Calculated properties

When C1 N1 Ta1 W1 in P3m1 is calculated with DFT-PBEsol, the average volume per atom is 10.6 Å3/atom.
We ran DFT-r2SCAN on Al4 Ca2 Pd1 Pt5 in Cmmm and found that its average volume per atom is 17.6 Å3/atom.
When Mn3 Pt7 in C2/m (uniaxial [010] strain of -2%) is calculated with DFT-r2SCAN, the average volume per atom is 15.0 Å3/atom.
When Br1 F6 K1 in R-3m is calculated with SevenNet-l3i5+D3(BJ) (machine-learned potential), the average volume per atom is 15.1 Å3/atom.
When Nb5 Pd1 in P4/mmm is calculated with DFT-r2SCAN, the average volume per atom is 17.5 Å3/atom.
We ran SevenNet-0 (machine-learned potential) on IrRu3 in C2/m and found that its average volume per atom is 14.1 Å3/atom.
We ran DFT-r2SCAN on Y3Tl in Pm-3m (-0.75% biaxial strain in the (111) plane) and found that its average volume per atom is 28.4 Å3/atom.
When Ag1 Co4 Ir3 in Cm is calculated with DFT-r2SCAN, the average volume per atom is 13.1 Å3/atom.
We ran DFT-r2SCAN on Fe6CoPt2Ni in P4mm (at 5 GPa) and found that its average volume per atom is 12.2 Å3/atom.
When α-Ta<sub>2</sub>C is calculated with OFR2, the average volume per atom is 13.7 Å3/atom. In the lab, it shows a volume of 13.77 Å³/atom (293 K, diffraction).
When Co1 Ga2 Sr1 Zn1 in P4/mmm is calculated with TM, the average volume per atom is 19.3 Å3/atom.
When AgAuAl2O4 in P-6m2 is calculated with DFT-r2SCAN, the average volume per atom is 11.1 Å3/atom.
When Ge7 S2 Se1 Te4 in R3m (under biaxial strain of +0.8% in the (0001) plane) is calculated with DFT-r2SCAN, the average volume per atom is 25.4 Å3/atom.
When Cu3 La2 Pt1 Y2 in Pmm2 (Pmm2 site ordering, fraction of unlike pairs = 75%) is calculated with MACE-MPA-0 (machine-learned potential), the average volume per atom is 23.7 Å3/atom.
When Fe1 Pt9 W2 in P4/mmm is calculated with DFT-HSE06, the average volume per atom is 15.1 Å3/atom.
When Na5 O4 P1 Te1 in P4/nmm is calculated with r²SCAN+D4, the average volume per atom is 18.7 Å3/atom.
We ran PET-OMAD-S+D3(BJ) (machine-learned potential) on ordered Ga<sub>0.2</sub>Al<sub>0.8</sub>As<sub>0.2</sub>Sb<sub>0.8</sub> in Imm2 (P = 1 GPa) and found that its average volume per atom is 26.4 Å3/atom.
When Cl1 F3 Sn1 in Cmcm (P = 3 GPa) is calculated with r²SCAN+D3(BJ), the average volume per atom is 16.4 Å3/atom.
We ran DFT-PBEsol on Be1 Hg5 S3 Se3 in P3m1 and found that its average volume per atom is 25.2 Å3/atom.
We ran DFT-PBEsol on Ir2 Ni3 in I4/mmm and found that its average volume per atom is 12.0 Å3/atom.
When Cr4 N3 V1 in P6<sub>3</sub>/mmc is calculated with DFT-r2SCAN (remark: doubtful), the average volume per atom is 10.5 Å3/atom.
We ran SevenNet-0+D3(BJ) (machine-learned potential) on Ga4AlAs2Sb3 in Imm2 and found that its average volume per atom is 26.2 Å3/atom.
When ordered Sc<sub>0.75</sub>Al<sub>0.25</sub>N in P2/m is calculated with DFT-r2SCAN, the average volume per atom is 10.7 Å3/atom.
When C1 Y1 in Cmcm is calculated with SevenNet-l3i5 (machine-learned potential), the average volume per atom is 15.4 Å3/atom.